Computed values

Crystal	Space group	System	observed	Method	Result
Ag1 Al1 Ga5 Sr1	P4mm	-	-	HSE06 hybrid DFT	density of states within about 0.4 eV of the Fermi energy 0.240 states/eV per atom
Ba3 Fe2 In1 O9	P-3m1	-	-	HSE06 hybrid DFT	maximum spin magnetic moment on a single atom 3.423 μB
Sr2Ir3CuGe4	C222	Al substituting for Ge (site 1 of 3), 1 in 12	-	vdW-DF-cx	density of states within about 0.4 eV of the Fermi energy 0.567 states/eV per atom
Cd1 Mg1 O4 Zn2	I-42m	neutral Cd monovacancy (VCd), cell size N_atoms = 32	-	r2SCAN meta-GGA	total spin magnetic moment of the cell 2 μB; maximum spin magnetic moment on a single atom 0.397 μB
C1 Ge1 Si1	P1	Pb atom occupying a Ge lattice site (PbGe) (site 3 of 4), substituted fraction x = 1/8	-	HSE06 hybrid DFT	energy of substitution 1.5 eV
Pd2 Sr1 Zr1	P4/mmm	(110) slab, film thickness 4.8 Å	-	DFT (PBEsol)	E_surf 0.9 J m-2
Ba4Cu2Au	C2/m	-	-	r²SCAN+SOC	calculated band gap Eg 0.0 eV
Cu4 Hf1 Zn4	I4/mmm	-	-	rev-vdW-DF2	calculated band gap Eg 0.0 eV
Sr2YSbO6	R-3	(11-20) surface, 11.7 Å film	-	DFT (PBEsol)	E_surf 1.2 J m-2
Ge2 La1 Mn1 Nb1	I-4m2	(100) slab, film thickness 8.1 Å	-	DFT (PBEsol)	avg. NN distance rNN 2.634 Å; z_max − z_min of the slab's atomic positions 6.337 Å; minimum interatomic distance 2.468 Å
Fe1 Ir3	P4/mmm	Be atom occupying a Fe lattice site (BeFe), substituted fraction x = 1/8	-	MACE-MPA-0 (machine-learned potential)	energy of substitution 0.2 eV
rhombohedral CrCl3	R-3	sheet, 1 layer	CrCl3 (2D monolayer of edge-sharing CrCl6 octahedra, R-3): band gap = 2.68 eV (monolayer, film, 4.3 K, scanning tunnelling spectroscopy)	HSE06 hybrid DFT	calculated band gap Eg 3.8 eV